Calculated properties

Ni2AuSn (space group F-43m) was studied in LDA (VWN), where its density of states within about 0.2 eV of the Fermi energy equals 0.604 states/eV per atom and its average Fermi velocity equals 5.956 10⁵ m/s.

W₃Mo₂Ru₃ (space group #6) (P = 20 GPa) was studied in TM, where its density of states within about 0.2 eV of the Fermi energy equals 0.937 states/eV per atom.

CsCo2Se2 (space group I4/mmm) was studied in HSE, where its density of states within about 0.2 eV of the Fermi energy equals 0.262 states/eV per atom, its spin polarization near the Fermi level equals -47.35 % and its max. atomic spin moment ms equals 2.270 μB. Experimentally, it has an ordered moment of 0.52 μB (single crystal, for Co, SQUID-VSM magnetisation).

Within r²SCAN, Sc₃Te₄ (space group #12) is found to have a density of states within about 0.2 eV of the Fermi energy of 0.498 states/eV per atom.

ZnIr₂Ge (space group #225) was studied in r²SCAN, where its density of states within about 0.2 eV of the Fermi energy equals 0.386 states/eV per atom.

Within GAM, CrMnPt₆ (space group #123) is found to have a density of states within about 0.2 eV of the Fermi energy of 1.187 states/eV per atom, a spin polarization near the Fermi level of 43.50 % and a max. atomic spin moment ms of 3.951 μB.

Within r²SCAN, Mo3Pt5 (space group P4/mmm) is found to have a density of states within about 0.2 eV of the Fermi energy of 0.699 states/eV per atom, an arithmetic mean of the Voigt and Reuss shear moduli of 127.1 GPa, an E_Hill of 330.8 GPa, a C11 of 529.1 GPa, a C12 of 104.0 GPa and a C13 of 195.2 GPa.

Within rVV10, V5Se2 (space group I4/mmm) is found to have a density of states within about 0.2 eV of the Fermi energy of 0.987 states/eV per atom, an arithmetic mean of the Voigt and Reuss shear moduli of 32.30 GPa, an E_Hill of 85.50 GPa, a C11 of 218.9 GPa, a C12 of 88.44 GPa and a C13 of 29.98 GPa.